{"compound": "SrCuFe2F8", "space_group": "Cmmm", "method": "DFT (PBEsol)", "net moment [μB/atom]": 0.75}
{"compound": "intermetallic Ir2Pt3Ni2", "space_group": "R3m", "method": "BEEF-vdW", "net moment [μB/atom]": 0.14}
{"compound": "UAsSe", "space_group": "P4/nmm", "experiment": "saturation moment per atom = 0.43 μB (4.2 K, spontaneous moment from easy-axis magnetisation)", "method": "MVS", "net moment [μB/atom]": 0.91}
{"compound": "Ti2Mo2AgCu5", "space_group": "P4mm", "method": "WC", "net moment [μB/atom]": 0.05}
{"compound": "intermetallic Ca2CoNi3", "space_group": "C2/m", "system": "+1.2% strain applied along the [010] axis", "method": "DFT (PBEsol)", "net moment [μB/atom]": 0.00}
{"compound": "intermetallic Fe5Co2Ni", "space_group": "I4/mmm", "system": "+1% (001) biaxial strain", "method": "DFT (PBEsol)", "net moment [μB/atom]": 2.16}
{"compound": "HfZrTiVS8", "space_group": "P2/m", "system": "on the lattice of HfZrTiSnS8", "method": "DFT-LDA", "net moment [μB/atom]": 0.08}
{"compound": "intermetallic UPt4Cd", "space_group": "F-43m", "method": "DFT (PBEsol)", "remark": "not the ground state", "net moment [μB/atom]": 0.24}